Calculated properties

* SnSiO4 (F-43m): LAK (remark: without LO-TO splitting) maximum zone-center phonon frequency (no LO-TO splitting) 1119 cm⁻¹
* ordered WSe0.5Te1.5 (P3m1): LDA (remark: without LO-TO splitting) maximum zone-center phonon frequency (no LO-TO splitting) 277 cm⁻¹
* ε-InSe, +3% (0001) biaxial strain: PET-OMAD-S+D3(BJ) (machine-learned potential) (remark: without LO-TO splitting) maximum zone-center phonon frequency (no LO-TO splitting) 216 cm⁻¹ [measured: unstrained InSe (P-6m2): highest zone-centre phonon 226 cm⁻¹ (Raman scattering)]
* antifluorite Mg2Sn (Fm-3m): vdW-DF2 (remark: without LO-TO splitting) maximum zone-center phonon frequency (no LO-TO splitting) 213 cm⁻¹ [measured: highest zone-centre phonon 221 cm⁻¹ (antifluorite, ceramic, 300 K, Raman spectroscopy)]
* ordered Si0.5Ge0.5 (R-3m), +1% (0001) biaxial strain: Tersoff (force field) (remark: without LO-TO splitting) maximum zone-center phonon frequency (no LO-TO splitting) 498 cm⁻¹ [measured: Si0.5Ge0.5 (diamond-type random alloy, Fd-3m): highest zone-centre phonon 490 cm⁻¹ (film, 300 K, Raman scattering)]
* PbTiO2Se (P4/mmm): MACE-MPA-0+D3(BJ) (machine-learned potential) (remark: without LO-TO splitting) maximum zone-center phonon frequency (no LO-TO splitting) 346 cm⁻¹
* Janus SnSSe, +1.5% equibiaxial strain in (0001), other strain components zero: PET-MAD-S 1.6+D3(BJ) (machine-learned potential) (remark: without LO-TO splitting) maximum zone-center phonon frequency (no LO-TO splitting) 313 cm⁻¹
* rutile GeO2 (P42/mnm), -3% biaxial strain in the (001) plane: PBE (remark: without LO-TO splitting) maximum zone-center phonon frequency (no LO-TO splitting) 841 cm⁻¹ [measured: unstrained GeO2 (rutile-type, P42/mnm): highest zone-centre phonon 873 cm⁻¹ (300 K, micro-Raman spectroscopy)]
* GaSe, 2D form, biaxially strained in plane by +0.75%: vdW-DF2 (remark: without LO-TO splitting) maximum zone-center phonon frequency (no LO-TO splitting) 275 cm⁻¹
* Cd2AsBr (P3m1): PBEsol (remark: without LO-TO splitting) maximum zone-center phonon frequency (no LO-TO splitting) 209 cm⁻¹
* wurtzite AlN (P63mc), at 9 GPa: PBE (remark: without LO-TO splitting) maximum zone-center phonon frequency (no LO-TO splitting) 742 cm⁻¹ [measured: AlN (F-43m): highest zone-centre phonon 646 cm⁻¹ (film, infrared spectroscopic ellipsometry)]
* BiSbSe3 (R3m): PBE+D3(BJ) (remark: without LO-TO splitting) maximum zone-center phonon frequency (no LO-TO splitting) 194 cm⁻¹
* FePtAuNi (Pmmm): SevenNet-0 (machine-learned potential) (remark: not the ground state; without LO-TO splitting) maximum zone-center phonon frequency (no LO-TO splitting) 167 cm⁻¹
* Nb3MoN4 (Pm-3m): MACE-MPA-0 (machine-learned potential) (remark: without LO-TO splitting) maximum zone-center phonon frequency (no LO-TO splitting) 361 cm⁻¹
* ordered Ge0.125Si0.875 (P-43m), -2.25% (001) biaxial strain: PBE (remark: without LO-TO splitting) maximum zone-center phonon frequency (no LO-TO splitting) 513 cm⁻¹
* TiAl3-type Pd3Ta: EAM (force field) (remark: without LO-TO splitting) maximum zone-center phonon frequency (no LO-TO splitting) 188 cm⁻¹
* Ti2Sn3O10 (P-421m): MACE-MPA-0 (machine-learned potential) (remark: without LO-TO splitting) maximum zone-center phonon frequency (no LO-TO splitting) 733 cm⁻¹
* beta-BiI: PET-OMAD-S+D3(BJ) (machine-learned potential) (remark: without LO-TO splitting) maximum zone-center phonon frequency (no LO-TO splitting) 130 cm⁻¹ [measured: highest zone-centre phonon 115 cm⁻¹ (polarised Raman at room temperature)]
* InBN2 (P-4m2): r2SCAN+D3(BJ) (remark: without LO-TO splitting) maximum zone-center phonon frequency (no LO-TO splitting) 900 cm⁻¹
* LaMn4In8 (I4/mmm): PET-OMat-S (machine-learned potential) (remark: without LO-TO splitting) maximum zone-center phonon frequency (no LO-TO splitting) 231 cm⁻¹
* CdInS2Br (C2/m): PET-OMAD-S (machine-learned potential) (remark: without LO-TO splitting) maximum zone-center phonon frequency (no LO-TO splitting) 277 cm⁻¹
* Ga2NP (P3m1): PBE (remark: without LO-TO splitting) maximum zone-center phonon frequency (no LO-TO splitting) 541 cm⁻¹
* InAlO3 (R3c): SevenNet-0+D3(BJ) (machine-learned potential) (remark: without LO-TO splitting) maximum zone-center phonon frequency (no LO-TO splitting) 670 cm⁻¹
* VSe2, 2D form, biaxially strained in plane by +2.4%: r2SCAN (remark: not the ground state; without LO-TO splitting) maximum zone-center phonon frequency (no LO-TO splitting) 294 cm⁻¹
* SnBiSbSe4, sheet: PET-MAD-S 1.6 (machine-learned potential) (remark: without LO-TO splitting) maximum zone-center phonon frequency (no LO-TO splitting) 191 cm⁻¹
* SnSiO3 (Cm): SevenNet-l3i5 (machine-learned potential) (remark: without LO-TO splitting) maximum zone-center phonon frequency (no LO-TO splitting) 1061 cm⁻¹
* LiScSTe (Pmm2), -1% biaxial strain in the (001) plane: PET-OMat-S (machine-learned potential) (remark: without LO-TO splitting) maximum zone-center phonon frequency (no LO-TO splitting) 402 cm⁻¹
* GaB7N4As4 (Pmm2): GFN1-xTB (tight binding) (remark: without LO-TO splitting) maximum zone-center phonon frequency (no LO-TO splitting) 1233 cm⁻¹
* ZrSiO4 (P2): r2SCAN (remark: without LO-TO splitting) maximum zone-center phonon frequency (no LO-TO splitting) 1092 cm⁻¹ [measured: ZrSiO4 (zircon, tetragonal, I41/amd): highest zone-centre phonon 1008 cm⁻¹ (Raman spectroscopy)]
* LiAgO (F-43m): PBE+D3(BJ) (remark: without LO-TO splitting) maximum zone-center phonon frequency (no LO-TO splitting) 260 cm⁻¹
* Au4VO4 (I-42m): PET-OMat-S (machine-learned potential) (remark: without LO-TO splitting) maximum zone-center phonon frequency (no LO-TO splitting) 733 cm⁻¹
* MoAl2 (P4/mmm), -0.75% (001) biaxial strain: PET-OMat-S (machine-learned potential) (remark: without LO-TO splitting) maximum zone-center phonon frequency (no LO-TO splitting) 388 cm⁻¹